How well do first-principles methods describe Ba2Mn2Sb2O (P63/mmc)?

Lattice constant a
- calculated, GGA-PBEsol: 4.645 Å
- calculated, GGA-PBE: 4.743 Å
- experiment: 4.703 Å (295 K, powder X-ray diffraction)

Band gap
- calculated, r²SCAN: 0.79 eV
- calculated, AM05: 0.00 eV
- calculated, HSE: 1.33 eV
- calculated, GGA-PBEsol: 0.00 eV
- calculated, GGA-PBE: 0.00 eV
- calculated, r2SCAN+rVV10: 0.93 eV
- experiment: 0.61 eV (single crystal, transport gap)

Lattice constant c
- calculated, GGA-PBE: 20.11 Å
- calculated, GGA-PBEsol: 19.65 Å
- experiment: 19.94 Å (295 K, powder X-ray diffraction)